DFT (r2SCAN) run on germanium phosphide in Cmc21, orthorhombic finished: band gap Eg neglecting spin-orbit coupling (r2SCAN) = 0.99 eV; vs measured: GeP (C2/m): band gap 0.9 eV